First-principles data

FeVO4 (Imma), Cl atom occupying an O lattice site (Cl_O) (next to 1 V), substituted fraction x = 1/16 by HSE06 → theoretical largest energy gap near the Fermi level 2.348 eV, theoretical energy gap between occupied and unoccupied states 2.348 eV, M_tot per cell 1 μ_B, maximum local spin moment 4.158 μ_B; vs lab value: undoped FeVO4 (P-1): optical gap = 2.1 eV
RuPdAs (F-43m) by PET-MAD-S 1.6 (machine-learned potential) → average volume per atom 15.8 Å³ per atom
YNiSn (P-62m), (10-10) surface, 12.5 Å film by r²SCAN+rVV10 (remark: doubtful: it includes the strain energy of another functional's geometry) → E_surf 1.68 J/m2
Ca2Pt3PdAl4 (P-4m2), Au atom occupying a Pt lattice site (Au_Pt) (4-fold site), substituted fraction x = 1/12 by r2SCAN → average DOS within approximately ±0.4 eV of the Fermi level 0.462 states/eV per atom
Co7Cu (R-3m) by r2SCAN → average DOS within approximately ±0.4 eV of the Fermi level 0.727 states/eV per atom, spin polarisation in the vicinity of the Fermi level -64.54 %, maximum local spin moment 1.931 μ_B
CaPtGe(10-10) slab (P-62m), 6.1 Å thick layer by HSE06 → WF 2.51 eV
CaTaN2(10-10) slab (R-3m), 9.1 Å thick layer by r2SCAN → average DOS within approximately ±0.2 eV of the Fermi level 0.414 states/eV per atom
K2NaZnF6(110) slab (Fm-3m), 8.8 Å thick layer by BEEF-vdW → average DOS within approximately ±0.2 eV of the Fermi level 0.796 states/eV per atom
AgCd2AlS4 (I-42m), Ge atom occupying an Al lattice site (Ge_Al), substituted fraction x = 1/4 by r²SCAN+D3(BJ)-ATM → energy of substitution 3.36 eV
NaZrS2(11-20) slab (R-3m), 9.1 Å thick layer by r2SCAN → E_surf 0.76 J/m2
Ni2CuAl2 (R3m) by PET-OMat-S (machine-learned potential) → GH 53.99 GPa, modulus of elasticity (Hill average) 142.8 GPa, elastic modulus C11 199.5 GPa, elastic modulus C12 97.21 GPa, elastic modulus C13 82.09 GPa, elastic modulus C33 292.5 GPa
AgInTeSe (I212121) by LDA → θD^el 164.0 K
Ta4V3 (P6/mmm), neutral vanadium-on-Ta antisite (14-fold site), V-rich limit, 28-atom supercell by HSE06 (remark: doubtful: it includes the strain energy of another functional's geometry) → formation energy E_f 0.12 eV
PtCu (I41/amd), neutral Pt vacancy defect (v_Pt), 32-atom supercell by r²SCAN+D3(BJ)-ATM → average DOS within approximately ±0.4 eV of the Fermi level 0.771 states/eV per atom
Sn3Te (P4/mmm), Sb atom occupying a Sn lattice site (Sb_Sn) (next to 4 Sn and 2 Te), substituted fraction x = 1/24 by HSE06 → energy of substitution 0.09 eV
Ti2Ru3Ga (P-3m1), (10-10) surface, 7.4 Å film by r²SCAN+SOC (remark: doubtful: it includes the strain energy of another functional's geometry) → E_surf 2.76 J/m2
ScAu2Si (Cmcm) by r2SCAN → lattice parameter a 4.011 Å, b lattice parameter 10.02 Å, cell parameter along the c axis 6.974 Å, volumetric mass density 11.07 g/cm^3, mean NN distance 2.611 Å, shortest interatomic distance d_min 2.531 Å
Cu2AlBSe4 (I-4) by HSE06 → E_f -0.51 eV/atom
MgHf2Ni2, (100)-oriented slab, ~7 Å thick, indexed on the ordered crystal's axes by PBEsol → WF 4.01 eV
CoV (Pm-3m) by optB86b-vdW+SOC → average DOS within approximately ±0.2 eV of the Fermi level 1.105 states/eV per atom, maximum local spin moment 1.195 μ_B, largest single-atom μ_orb (magnitude) 0.040 μ_B
Cd2ZnWO6(010) slab (P21/c), 8.2 Å thick layer by HSE06 → theoretical minimum direct band gap 3.606 eV
Cu2TlInTe4 (C2) by SevenNet-l3i5 (machine-learned potential) → average volume per atom 31.8 Å³ per atom
Li2ZnSi (P63/mmc), (0001) surface, 16.3 Å film by HSE06 → average DOS within approximately ±0.2 eV of the Fermi level 0.063 states/eV per atom
Ba2Pd5B4 (C2/m), S atom occupying a B lattice site (S_B) (9-fold site), substituted fraction x = 1/12 by HSE06 → average DOS within approximately ±0.4 eV of the Fermi level 0.206 states/eV per atom
La4Sn2O(100) slab (I4/mmm), 7.2 Å thick layer by HSE06 → average DOS within approximately ±0.2 eV of the Fermi level 0.963 states/eV per atom
monoclinic Ba2BiSbO6, Zn atom occupying a Bi lattice site (Zn_Bi), substituted fraction x = 1/4 by GAM (remark: doubtful: it includes the strain energy of another functional's geometry) → energy of substitution 1.08 eV
orthogersdorffite (NiAsS), (100) surface plane, 5.6 Å thick layer by r²SCAN+SOC (remark: doubtful: it includes the strain energy of another functional's geometry) → E_surf 0.53 J/m2
Pd8InSn2 (Immm), (001) surface, 12.1 Å film by HSE06 → theoretical band gap Eg 0.00 eV
Nb3W4 (R3), neutral W vacancy (site 2 of 2), 35-atom cell by r2SCAN → average DOS within approximately ±0.4 eV of the Fermi level 0.676 states/eV per atom
Cs2Cu2ZrTe4 (C222), Sc substituting for Zr, 1 in 4 by BEEF-vdW (remark: doubtful: it includes the strain energy of another functional's geometry) → energy of substitution 0.19 eV
KMg4Sb3 (P4/mmm), Cu atom occupying a Mg lattice site (Cu_Mg), substituted fraction x = 1/16 by DD-r²SCANH (remark: doubtful) → M_tot per cell 1 μ_B
RbLaS2 (R-3m) by HSE06 → lattice parameter a 4.306 Å, cell parameter along the c axis 22.98 Å, volumetric mass density 3.895 g/cm^3, mean NN distance 3.033 Å, shortest interatomic distance d_min 2.913 Å; vs lab value: a = 4.292, c = 22.89 Å (Guinier powder diffraction)